Simulation summary

BaSrCu2S2F2 (space group P4mm, tetragonal), +3.6% shear, axes [110] and [001] | PBEsol+U | calculated band gap Eg 2.14 eV
Zr3InB4 (space group Pmmm, orthorhombic) | PBEsol | electronic DOS in a window of about ±0.2 eV centered on the Fermi energy 0.318 states/eV per atom | isotropic shear modulus μ (Hill approximation) 111.5 GPa | modulus of elasticity (Hill average) 272.1 GPa | ν_VRH 0.221 | aggregate compressional wave velocity VP 6.674 km/s | polycrystalline transverse sound velocity 3.996 km/s
Zr6AuSn (space group Pm-3, cubic) | r2SCAN | electronic DOS in a window of about ±0.2 eV centered on the Fermi energy 0.552 states/eV per atom
Zr3CuPtNiAl3 (space group P-6, hexagonal) | PBEsol | stiffness matrix element C44 98.16 GPa | ν_VRH 0.302 | aggregate compressional wave velocity VP 5.622 km/s | polycrystalline transverse sound velocity 2.996 km/s | ΘD (elastic) 392.2 K
Ta2O5 (space group Cmmm, orthorhombic), +2.4% biaxial strain parallel to (010) | WC | calculated direct gap Eg,dir 2.494 eV [experiment: unstrained Ta2O5 (Amm2): band gap = 4.0 eV (powder, diffuse reflectance)]
RuB2 (space group Pmmn, orthorhombic), +1% biaxial strain in (100), no Poisson relaxation | r2SCAN (remark: without LO-TO splitting) | ω_max(Γ) 815 1/cm
LiO (space group P-6m2, hexagonal), +3% shear, axes [0001] and [11-20] | HSE06 | calculated band gap Eg 4.11 eV [experiment: unstrained LiO (P63/mmc): optical gap = 3.0 eV (powder, 295 K, UV/Vis diffuse reflectance)]
MoAs2 (space group C2/m), +2.25% shear strain between [001] and [010] | AM05 | electronic DOS in a window of about ±0.2 eV centered on the Fermi energy 0.359 states/eV per atom
TaNb3As2P2 (space group Cm) | PBEsol | K0 192 GPa
karelianite (V2O3) | LDA | total magnetic moment per atom 0.32 μ_B/atom
CdZn5SSe5 (space group Pm) | r2SCAN+D4 (remark: doubtful: it includes the strain energy of another functional's geometry) | E_form -0.84 eV atom⁻¹
SnTaS3Se (space group P3m1, trigonal) | LDA | V/N 20.6 Å³/atom
BaRh2Sn (space group R-3m), +0.75% uniaxial strain along [0001] | PET-OMAD-S (machine-learned potential) | V/N 24.2 Å³/atom
K3RbAg2Bi2 (space group Pm, monoclinic) | PBEsol | E_form -0.30 eV atom⁻¹
YbPdAu4 (space group F-43m, cubic) | r2SCAN | mass density 15.43 g/cm3 | mean nearest-neighbour (NN) spacing 2.880 Å | cell parameter a 7.717 Å | average of the 6 shortest interatomic distances from the Au site 2.728 Å
IrAu3 (space group Pm-3m, cubic) | PBEsol | minimum optical phonon frequency ω_min at the Γ point (imaginary modes negative) 98.32 1/cm | EPC constant λ 0.333 | 300 K electron mean free path 7.196 nm
ordered CdS0.25Se0.75 (space group P3m1, trigonal) | PBEsol | calculated direct gap Eg,dir 0.581 eV
Mg2Ge3 (space group Pnnm, orthorhombic) | PET-OMat-S (machine-learned potential) | minimum optical phonon frequency ω_min at the Γ point (imaginary modes negative) -74.11 1/cm
InNiBi (space group F-43m, cubic) | r2SCAN | K0 82 GPa
AlPO4 (space group Cmcm, orthorhombic) | DD-r2SCANH | calculated direct gap Eg,dir 9.726 eV
Ta2Ir (space group I4/mcm, tetragonal) | MS-PBEl (remark: doubtful: it includes the strain energy of another functional's geometry) | E_form -0.44 eV atom⁻¹
NaIrSe2 (space group P-3m1) | PBEsol | ΘD (elastic) 255.2 K
Ag2O3 (space group Fdd2, orthorhombic), uniaxial strain ε = +1.5% along [001] | PBEsol | total energy per atom referenced to zero strain 0.294 meV per atom | longitudinal stress in uniaxial tension (+) or compression (−) 0.504 GPa
CdSnGeO5 (space group C2/c, monoclinic) | r2SCAN+D3(BJ) (remark: doubtful) | harmonic mean of the directional hole effective masses 3.333 m_e